DFT results

1. wurtzite indium arsenide (P63mc): r²SCAN C44 23.20 GPa, polycrystalline Poisson's ratio ν (Hill average) 0.287, Vickers hardness (empirical model) 4.287 GPa, aggregate compressional wave velocity V_P 4.146 km/s, polycrystalline transverse sound velocity 2.266 km/s, elastic Debye temperature θ_D 246.3 K [experimental value: InAs (F-43m): Poisson's ratio 0.282 (isotropic average of measured elastic constants), Knoop hardness 380 kgf/mm² (25 g load, orientation-dependent), longitudinal speed of sound 4.35 km/s, transverse speed of sound 2.35 km/s; InAs (zincblende, F-43m): Debye temperature 251 K (0 K, from elastic constants)]
2. rhombohedral Ti7CN6 (R-3m), under uniaxial strain of -3.6% in the [1-100] direction: PET-MAD-S 1.6 (machine-learned potential) average volume per atom 9.5 Å³/atom
3. cubic perovskite barium zirconate, (111)-plane biaxial strain: +2%: PET-MAD-S 1.6 (machine-learned potential) average volume per atom 15.2 Å³/atom [experimental value: unstrained BaZrO3 (Pm-3m): volume 14.73 Å³/atom (diffraction)]
4. Al4Te2SeS, sheet: LDA (remark: doubtful) ionization potential (IP) 5.22 eV
5. InGaPAs (R3m): SevenNet-l3i5 (machine-learned potential) lowest Γ-point phonon frequency excluding acoustic modes (imaginary reported as negative) 67.37 cm^-1
6. orthorhombic InGaAsSb (Pmm2): vdW-DF-C09 average volume per atom 29.0 Å³/atom
7. monoclinic CoPdGe2 (cobalt palladium germanide) (P21), (001)-plane biaxial strain: -1%: GGA-PBEsol average volume per atom 13.8 Å³/atom
8. orthorhombic Ag-Ga compound Ag3Ga4 (Amm2): MS2 density of states within about 0.2 eV of the Fermi energy 0.317 states/eV per atom
9. gaspéite (nickel carbonate): GGA-PBEsol average volume per atom 8.7 Å³/atom [experimental value: volume 8.98 Å³/atom (diffraction)]
10. high-temperature clinoenstatite (MgSiO3) (C2/c), +0.5% uniaxial strain along [100]: PET-OMAD-S (machine-learned potential) E(ε) − E(0) 0.108 meV per atom, uniaxial normal stress (compression negative) 0.638 GPa
11. tetragonal SrSnNb2O6 (strontium tin niobium oxide) (P4/mmm): MACE-MPA-0 (machine-learned potential) average volume per atom 13.7 Å³/atom
12. Al4PAs3 (Pmm2): GGA-PBEsol lattice parameter a 3.980 Å, cell parameter along the b axis 7.960 Å, c lattice constant 5.624 Å, calculated density 3.389 g/cm³, mean nearest-neighbor separation 2.417 Å, d_min(As–first shell) 2.450 Å
13. monoclinic Hg2Zn2Se3Te (Pm), under an applied pressure of 4 GPa: GGA-PBEsol longest Te bond length in the first coordination shell 2.711 Å, volumetric strain -6.515 %
14. monoclinic Pt2SSe3 (Cm): rev-vdW-DF2 average volume per atom 20.0 Å³/atom
15. layered perovskite distrontium ruthenate (I4/mmm): GGA-PBEsol density of states within about 0.2 eV of the Fermi energy 0.492 states/eV per atom, spin polarization around the Fermi energy 7.33 %, maximum site-projected spin moment 0.117 Bohr magnetons
16. AgAuTe (Cmcm): HSE (remark: doubtful: the step to a band edge, which was taken from another method's bands, may not hold here) calculated energy band gap 0.00 eV
17. rock-salt tin selenide: PET-OMat-S (machine-learned potential) arithmetic mean of the Voigt and Reuss shear moduli 22.52 GPa, Hill Young's modulus E_H 58.14 GPa, C11 116.8 GPa, C12 11.13 GPa, C44 11.64 GPa, polycrystalline Poisson's ratio ν (Hill average) 0.291 [experimental value: SnSe (Pnma): shear modulus 9.7 GPa (ultrasonic pulse echo); SnSe (α, Pnma): Young's modulus 39 GPa, Poisson's ratio 0.22]
18. triclinic InGaAl2Sb4 (indium gallium aluminum antimonide) (P1), P1 atomic arrangement with 54% mixed pairs: GGA-PBEsol relative energy vs. the Cm ordering with 46% heteroatomic pairs 4.751 meV per atom
19. tetragonal W3MoO12 (tungsten molybdenum oxide) (P4mm), (001)-plane biaxial strain: -1.5%: GGA-PBEsol calculated energy band gap 0.15 eV
20. monoclinic HfPtS4 (hafnium platinum sulfide) (P2/m), under uniaxial strain of -3% in the [001] direction: PBE+D3(BJ) average volume per atom 19.4 Å³/atom
21. monoclinic Cd2As3I (C2/c), (001)-plane biaxial strain: +3%: GGA-PBEsol calculated energy band gap 0.58 eV
22. hexagonal Li9Ge4 (lithium germanide) (P63/mmc), under uniaxial strain of -1.2% in the [0001] direction: GGA-PBE mean lateral strain ε_lat -0.044 %
23. hexagonal CsCdBr3 (cesium cadmium bromide) (P63/mmc): GGA-PBE (remark: without LO-TO splitting) top zone-centre optical mode 169 cm^-1
24. trigonal CdMn3Te4 (cadmium manganese telluride) (P-3m1): MACE-MPA-0 (machine-learned potential) average volume per atom 25.8 Å³/atom
25. tetragonal perovskite strontium zirconate: GGA-PBEsol total-energy difference E − E_Pm-3m -44.15 meV per atom
26. orthorhombic WRu3O8 (tungsten ruthenium oxide) (Cmmm): MACE-MPA-0 (machine-learned potential) (remark: without LO-TO splitting) top zone-centre optical mode 606 cm^-1
27. Sn2GeS3 (P-3m1): GGA-PBE lowest Γ-point phonon frequency excluding acoustic modes (imaginary reported as negative) -82.62 cm^-1
28. FeCoSeTe (Pmm2), -2.25% biaxial strain in the (001) plane: RPBE density of states within about 0.2 eV of the Fermi energy 0.641 states/eV per atom, ⟨v_F⟩ 2.896 10⁵ m/s
29. trigonal InGa2AlTe4 (indium gallium aluminum telluride) (P3m1): r²SCAN electron effective mass m* 0.29 mₑ
30. orthorhombic CdHgZnSe3 (cadmium mercury zinc selenide) (C2221): PET-OMat-S (machine-learned potential) formation energy -0.49 eV/atom
31. half-Heusler titanium cobalt antimonide, under uniaxial strain of -2.4% in the [110] direction: r²SCAN lowest Γ-point phonon frequency excluding acoustic modes (imaginary reported as negative) 233.9 cm^-1, mean high-frequency relative permittivity 18.37, n_∞ (orientational average) 4.286
32. hexagonal ZrTiN2 (zirconium titanium nitride) (P-6m2), (0001)-plane biaxial strain: -1.5%: r²SCAN density of states within about 0.2 eV of the Fermi energy 0.297 states/eV per atom, ⟨v_F⟩ 4.256 10⁵ m/s, E(ε) − E(0) 9.991 meV per atom, average of the two in-plane principal stresses (tension taken as positive) -9.466 GPa